Formula	Symmetry	Case	Theory	Result	experiment
EuNb2O6	P4/mmm	+2% axial strain in the [001] direction	DFT-PBEsol	unit-cell parameter a 3.896 angstrom; unit cell dimension c 8.083 angstrom; ρ_calc 5.870 g cm⁻³; mean distance to the closest neighbouring atom 2.050 angstrom; smallest first-neighbour distance of niobium 1.929 angstrom; d_max from Nb to its first coordination shell 2.112 angstrom	-
LaB2O4Cl	P-1	at 8 GPa	DFT-PBEsol	unit-cell parameter a 4.156 angstrom; b lattice parameter 6.461 angstrom; unit cell dimension c 7.663 angstrom; ρ_calc 4.456 g cm⁻³; mean distance to the closest neighbouring atom 1.637 angstrom; smallest first-neighbour distance of lanthanum 2.358 angstrom	LaB2O4Cl (P-1): a = 4.235, b = 6.622, c = 8.193 Å (diffraction, on the paper's own axes)
ScGaO3	R3c	-	DFT-PBEsol	unit-cell parameter a 5.174 angstrom; unit cell dimension c 13.74 angstrom; ρ_calc 5.089 g cm⁻³; mean distance to the closest neighbouring atom 1.960 angstrom	-
TaNi6Al	P63/mmc	-	DFT-PBE	unit-cell parameter a 5.114 angstrom; unit cell dimension c 8.296 angstrom	a = 5.122 Å (hexagonal D0_24, polycrystal, phase within multiphase Ni-Al-Ta alloy, composition near nominal, X-ray diffraction)
InAlPSb	Pmm2	-1% axial strain in the [001] direction	DFT-PBEsol	unit-cell parameter a 4.219 angstrom; b lattice parameter 4.287 angstrom; unit cell dimension c 5.948 angstrom; ρ_calc 4.546 g cm⁻³; mean distance to the closest neighbouring atom 2.520 angstrom; smallest first-neighbour distance of phosphorus 2.435 angstrom	-
NbWTi2O8	Cm	+1% biaxial strain parallel to (001)	DFT-r2SCAN	unit-cell parameter a 12.64 angstrom; b lattice parameter 3.887 angstrom; unit cell dimension c 6.573 angstrom; ρ_calc 5.501 g cm⁻³; mean distance to the closest neighbouring atom 1.901 angstrom; smallest first-neighbour distance of titanium 1.738 angstrom	-
TiNbO4	Cmmm	-	DFT-PBEsol	unit-cell parameter a 6.621 angstrom; b lattice parameter 6.758 angstrom; unit cell dimension c 2.952 angstrom; ρ_calc 5.148 g cm⁻³; mean distance to the closest neighbouring atom 1.981 angstrom	-
FeSi-type OsSi	P213	-2% biaxial strain in the (111) plane	DFT-PBEsol	unit-cell parameter a 4.700 angstrom; ρ_calc 13.98 g cm⁻³; mean distance to the closest neighbouring atom 2.375 angstrom; smallest first-neighbour distance of osmium 2.365 angstrom; d_max from Os to its first coordination shell 2.437 angstrom; strain perpendicular to the (111) plane 1.264 %	unstrained OsSi (FeSi type, P213): density = 13.71 g/cm³; unstrained OsSi (cubic FeSi type, P213): a = 4.729 Å (300 K)
La2FeTiO6	P4/mmm	at 1.5 GPa	DFT-PBE	unit-cell parameter a 5.576 angstrom; unit cell dimension c 3.901 angstrom; ρ_calc 6.538 g cm⁻³; mean distance to the closest neighbouring atom 2.106 angstrom; smallest first-neighbour distance of iron 1.950 angstrom; d_max from Fe to its first coordination shell 2.010 angstrom	-
CdSnO2	P4mm	-	rVV10	unit-cell parameter a 4.176 angstrom; unit cell dimension c 12.51 angstrom; ρ_calc 6.007 g cm⁻³; mean distance to the closest neighbouring atom 2.265 angstrom	-
Sc2InAlN4	P4/mmm	-	DFT-PBEsol	unit-cell parameter a 3.143 angstrom; unit cell dimension c 8.896 angstrom; ρ_calc 5.435 g cm⁻³; mean distance to the closest neighbouring atom 2.104 angstrom	-
WS2	P2_1/c	-1% axial strain in the [001] direction	DFT-PBEsol	unit-cell parameter a 6.079 angstrom; b lattice parameter 5.978 angstrom; unit cell dimension c 6.121 angstrom; ρ_calc 8.249 g cm⁻³; mean distance to the closest neighbouring atom 2.350 angstrom; smallest first-neighbour distance of sulfur 2.323 angstrom	unstrained WS2 (P63/mmc): density = 7.51 g/cm³
HfSnSi2O8	I-4m2	-	DFT-PBE	unit-cell parameter a 6.608 angstrom; unit cell dimension c 6.055 angstrom; ρ_calc 6.046 g cm⁻³; mean distance to the closest neighbouring atom 1.724 angstrom	-
ordered Zr0.5Ti0.5O2	Pmn2_1	+1.6% biaxial strain parallel to (010)	DFT-PBEsol	unit-cell parameter a 3.954 angstrom; b lattice parameter 6.123 angstrom; unit cell dimension c 9.414 angstrom; ρ_calc 2.959 g cm⁻³; mean distance to the closest neighbouring atom 1.892 angstrom; smallest first-neighbour distance of titanium 1.796 angstrom	unstrained Zr0.5Ti0.5O2 (orthorhombic, Pbcn): density = 5.15 g/cm³ (theoretical density from unit cell)
1T-NbSe2	P-3m1	-	PBE+D3(BJ)	unit-cell parameter a 3.424 angstrom; unit cell dimension c 6.105 angstrom; ρ_calc 6.720 g cm⁻³; mean distance to the closest neighbouring atom 2.596 angstrom; smallest first-neighbour distance of selenium 2.596 angstrom; d_max from Se to its first coordination shell 2.596 angstrom	a = 3.53, c = 6.29 Å (1T); NbSe2 (hexagonal, P63/mmc): density = 6.3 g/cm³ (298 K)
PbSi2Ge3	C222	-3% biaxial strain parallel to (010)	DFT-PBE	unit-cell parameter a 5.663 angstrom; b lattice parameter 17.94 angstrom; unit cell dimension c 5.714 angstrom; ρ_calc 5.506 g cm⁻³; mean distance to the closest neighbouring atom 2.465 angstrom; smallest first-neighbour distance of lead 2.665 angstrom	-
ordered AlAs0.5Sb0.5	R3m	+0.5% biaxial strain parallel to (0001)	DFT-PBEsol	unit-cell parameter a 4.209 angstrom; unit cell dimension c 20.52 angstrom; ρ_calc 3.966 g cm⁻³; mean distance to the closest neighbouring atom 2.523 angstrom; smallest first-neighbour distance of aluminum 2.466 angstrom; d_max from Al to its first coordination shell 2.663 angstrom	-
Ta2CoC2	P4/mnc	-	DFT-PBE	unit-cell parameter a 5.798 angstrom; unit cell dimension c 6.304 angstrom	-
RuPtCu2Al8	C222	-1.5% biaxial strain parallel to (001)	DFT-r2SCAN	unit-cell parameter a 4.929 angstrom; b lattice parameter 8.366 angstrom; unit cell dimension c 8.645 angstrom; ρ_calc 5.954 g cm⁻³; mean distance to the closest neighbouring atom 2.520 angstrom; smallest first-neighbour distance of aluminum 2.542 angstrom	-
MgCdAsCl	P-6m2	-	DFT-PBEsol	unit-cell parameter a 4.547 angstrom; unit cell dimension c 5.587 angstrom; ρ_calc 4.101 g cm⁻³; mean distance to the closest neighbouring atom 2.625 angstrom	-
AgCoAl	I4mm	-	DFT-PBEsol	unit-cell parameter a 2.884 angstrom; unit cell dimension c 9.664 angstrom; ρ_calc 8.007 g cm⁻³; mean distance to the closest neighbouring atom 2.487 angstrom; smallest first-neighbour distance of cobalt 2.378 angstrom; d_max from Co to its first coordination shell 2.378 angstrom	-
Hf2ZrGeO8	P2/m	-0.5% biaxial strain parallel to (001)	DFT-r2SCAN	unit-cell parameter a 4.695 angstrom; b lattice parameter 3.142 angstrom; unit cell dimension c 9.533 angstrom; ρ_calc 7.662 g cm⁻³; mean distance to the closest neighbouring atom 1.996 angstrom; smallest first-neighbour distance of zirconium 2.076 angstrom	-
WMoSe2Te2	P-6m2	-0.75% biaxial strain in the (0001) plane	r²SCAN+D3(BJ)	unit-cell parameter a 3.390 angstrom; unit cell dimension c 13.60 angstrom; ρ_calc 8.498 g cm⁻³; mean distance to the closest neighbouring atom 2.623 angstrom; smallest first-neighbour distance of selenium 2.547 angstrom; d_max from Se to its first coordination shell 2.547 angstrom	-
SnGeS2	Pmn21	-	rev-vdW-DF2	unit-cell parameter a 3.851 angstrom; b lattice parameter 10.89 angstrom; unit cell dimension c 4.323 angstrom; ρ_calc 4.678 g cm⁻³; mean distance to the closest neighbouring atom 2.556 angstrom; smallest first-neighbour distance of tin 2.661 angstrom	-